C10H6B2N4F4 (C2/m): calculated and measured properties

Volume: calculated: r²SCAN+D3(BJ) 10.3 Å³/atom; r²SCAN+rVV10 10.13 Å³/atom; HSE06+D3(BJ) 10.62 Å³/atom; HSE06+D3 10.55 Å³/atom; rVV10 10.3 Å³/atom | expt.: 11.02 Å³/atom (295 K, diffraction); 10.73 Å³/atom (150 K, diffraction)